cubic AuInSb (F-43m) / SevenNet-0 (machine-learned potential) / Voigt–Reuss–Hill shear modulus: 1.40 GPa / VRH Young's modulus: 4.17 GPa / c11: 51.47 GPa / c12: 47.21 GPa / c44: 1.06 GPa / Poisson's ratio (Hill): 0.486
TaNbW2 (Pmmm), +3% biaxial strain in the (001) plane / r2SCAN / lattice parameter along the a axis: 3.326 angstrom / b lattice parameter: 4.685 angstrom / unit-cell parameter c: 4.427 angstrom / ρ: 15.45 g/cc / ⟨dNN⟩: 2.768 angstrom / shortest W–neighbor distance in the first coordination shell: 2.768 angstrom
rhombohedral Ti3O (R32), at a pressure of 2 GPa / GFN1-xTB (tight binding) / near-Fermi-level density of states (DOS, window half-width ≈ 0.4 eV): 3.066 states/eV per atom
tetragonal VNi2AgS4 (P-42m), (001) biaxial strain, ε = -1% / PBEsol / lattice parameter along the a axis: 5.205 angstrom / unit-cell parameter c: 5.719 angstrom / ρ: 4.333 g/cc / ⟨dNN⟩: 2.233 angstrom / shortest Ni–neighbor distance in the first coordination shell: 2.194 angstrom / maximum first-shell bond length around nickel: 2.194 angstrom
Sr4TeSe3 (P4/mmm) / HSE06 / cell volume per atom: 33 Å³/atom
tetragonal Pd12MnHf3 (P4/mmm) / rMS-RPBEl / near-Fermi-level density of states (DOS, window half-width ≈ 0.4 eV): 0.399 states/eV per atom / spin polarisation of the electronic states near the Fermi level: 7.03 % / largest on-site spin moment: 4.172 Bohr magnetons
WNi7 (Fm-3m), +1.6% uniaxial strain along [111] / LDA (VWN) (remark: doubtful) / magnetization M: 0.0 Bohr magnetons per atom
β-NaFeO2-type ZnGeN2, [100] axis strained uniaxially by +0.75% / mBJ / electron band mass: 0.25 m₀
cubic InCu4Co (F-43m), (001) biaxial strain, ε = -0.8% / PBEsol+DMFT (remark: doubtful: the result may have an error that comes from the set-up or the analysis) / largest long-lived d-shell local moment in the paramagnetic state: 1.421 Bohr magnetons / maximum instantaneous local moment of a d shell: 1.774 Bohr magnetons / quasiparticle mass renormalisation: 4.212
Mg7Zn (P-6m2) / r2SCAN (remark: doubtful) / near-Fermi-level density of states (DOS, window half-width ≈ 0.2 eV): 0.285 states/eV per atom
orthorhombic VTiO4 (Pmc21), at the lattice parameters of NbVO4 / HSE06 (remark: doubtful) / calculated band gap: 2.6 eV
trigonal Cu2Ni3Co (P3m1), uniaxial ε_[11-20] = +2.4%, ε⊥ = 0 / EAM (force field) / E(ε) − E(0): 5.073 meV per atom / axial stress under uniaxial loading (tensile positive): 5.682 GPa
monoclinic AlMoVGe3 (Cm) / MACE-MPA-0 (machine-learned potential) / cell volume per atom: 15 Å³/atom
Ba4Ge3O10 (I4/mmm) / rigid-ion Morse (force field) / lowest Γ-point phonon frequency excluding acoustic modes (imaginary reported as negative): 62.17 cm^-1
CuAgC8P6 (Cm) / rev-vdW-DF2 / calculated band gap: 0.0 eV
trigonal PtSnZrS6 (P3m1), (0001) biaxial strain, ε = +0.5% / revTPSS / electron band mass: 0.59 m₀
tetragonal VBa2O4 (I4/mmm) / HSE06 / heat of formation: -2.8 eV atom⁻¹
IrO2 (P42/mnm) / PBEsol / bulk modulus K: 300 GPa
orthorhombic Ca3GeO (Imma), [100] axis strained uniaxially by +1% / HSE06 / cell volume per atom: 21 Å³/atom; vs experimental value: unstrained Ca3GeO (Pm-3m): volume = 21.14 Å³/atom (diffraction)
MoWN4 (P-6m2), +1% biaxial strain in the (11-20) plane / PBEsol+DMFT / largest long-lived d-shell local moment in the paramagnetic state: 0.038 Bohr magnetons / maximum instantaneous local moment of a d shell: 1.661 Bohr magnetons
triclinic C24H56BiI9N4 (P-1), [010] axis strained uniaxially by +1.5% / HSE06 / b lattice parameter: 10.84 angstrom / ρ: 2.218 g/cc / ⟨dNN⟩: 1.271 angstrom / shortest C–neighbor distance in the first coordination shell: 1.089 angstrom / maximum first-shell bond length around carbon: 1.097 angstrom / average lateral strain: -0.589 %; vs experimental value: C24H56BiI9N4 (P-1): a = 8.535, b = 10.204, c = 14.076 Å (290 K, X-ray diffraction, on the paper's own axes)
zinc-blende MgSe (F-43m) / PBEsol / ρ: 3.279 g/cc / ⟨dNN⟩: 2.571 angstrom / lattice parameter along the a axis: 5.937 angstrom / average distance from the Mg site to its 4 nearest neighbors: 2.571 angstrom; vs experimental value: MgSe (rock salt, Fm-3m): density = 4.2 g/cm³
BaPbZr2O6 (Amm2) / SCAN / heat of formation: -3.2 eV atom⁻¹
monoclinic MoTiSe4 (Cm) / optB88-vdW / near-Fermi-level density of states (DOS, window half-width ≈ 0.2 eV): 0.605 states/eV per atom